First-principles data

| Crystal | Symmetry | Case | Functional | Remark | Result | measured |
|---|---|---|---|---|---|---|
| tetragonal AgCuGa$_2$Se$_4$ | I$\bar{4}$ | -2% biaxial strain in the (001) plane | PBE | - | cell length a 5.725 angstrom; unit cell dimension c 11.63 angstrom; ρ$_{calc}$ 5.462 g/cc; average nearest-neighbour interatomic distance 2.464 angstrom; shortest Se–X distance (X in the first shell) 2.433 angstrom; longest Se–neighbour distance in the first coordination sphere 2.614 angstrom | - |
| tetragonal CaIr$_2$As$_2$ | I4/mmm | - | SCAN | doubtful: it includes the strain energy of another functional's geometry | formation enthalpy -0.65 eV atom⁻¹ | - |
| orthorhombic rubidium niobate (RbNbO$_3$) | Amm2 | on the lattice of KNbO3 | r2SCAN | - | average nearest-neighbour interatomic distance 2.079 angstrom; mean Rb-site bond distance (CN = 12) 2.845 angstrom | - |
| Zr2Co3Ga | P63/mmc | - | PBE | - | net spin moment 0.00 Bohr magnetons per atom | - |
| tetragonal strontium oxide (SrO) | P4/nmm | - | r2SCAN+D3(BJ) | doubtful | hole effective mass (harmonic mean over directions) 1.482 m0 | - |
| CuAu-ordered Ga$_2$PAs | - | -1% biaxial strain in the (100) plane | PBE | doubtful | low-frequency dielectric constant 14.6 | - |
| DyPtBi | F-43m | +1% biaxial strain in the (001) plane, other dimensions held | r2SCAN | doubtful: the cells may be in different spin or electronic states, so their differences needn't come from the stated change | net spin moment 1.62 Bohr magnetons per atom | - |
| AuCu3-type ScIn$_3$ | - | - | PBE | - | volume 23.2 Å3/atom | volume = 22.18 Å³/atom (diffraction) |
| IrNiSi4 | R-3m | at 2 GPa | r2SCAN+rVV10 | - | electronic density of states near the Fermi level (within about 0.2 eV) 0.182 states/eV per atom | - |
| matlockite-type bismuth oxyiodide | - | +0.8% biaxial strain in the (001) plane | PBE+D3(BJ) | - | cell length a 4.033 angstrom; unit cell dimension c 9.036 angstrom; ρ$_{calc}$ 7.951 g/cc; average nearest-neighbour interatomic distance 2.700 angstrom; shortest I–X distance (X in the first shell) 3.379 angstrom; longest I–neighbour distance in the first coordination sphere 4.265 angstrom | unstrained BiOI (P4/nmm): density = 7.922 g/cm³; unstrained BiOI (E0_1 type, P4/nmm): a = 4.02, c = 9.16 Å |
| CrI3 | - | sheet | PBE | - | lowest optical phonon frequency at Γ (imaginary shown as negative) 45.93 cm⁻¹ | - |
| monoclinic Mn$_3$Ni$_3$Sn$_2$ | Pm | +2.4% uniaxial strain along [100] | LDA | - | net spin moment 0.56 Bohr magnetons per atom | unstrained Ni1.5Mn1.5Sn (alloy, Fm-3m): saturation moment per atom = 1 μB (3 K, SQUID M(H) extrapolated from 7 T to zero field) |
| rhombohedral octalithium plumbate (Li$_8$PbO$_6$) | R$\bar{3}$ | at 2.5 GPa | LAK | - | hole effective mass (harmonic mean over directions) 1.657 m0 | - |
| GeC | R-3m | at 1.5 GPa | PBE+D3(BJ) | - | cell length a 3.221 angstrom; ρ$_{calc}$ 4.749 g/cc; average nearest-neighbour interatomic distance 1.860 angstrom; shortest Ge–X distance (X in the first shell) 1.860 angstrom; longest Ge–neighbour distance in the first coordination sphere 1.860 angstrom; ΔV/V$_0$ -4.478 % | - |
| AlGa3B4N4P4 | P-6m2 | - | PBE+D3 | doubtful: the gap is so narrow that the bands may be inverted | hole effective mass (harmonic mean over directions) 0.227 m0 | - |
| rhombohedral TiRuO$_3$ | R3c | - | PBE | - | formation enthalpy -2.00 eV atom⁻¹ | - |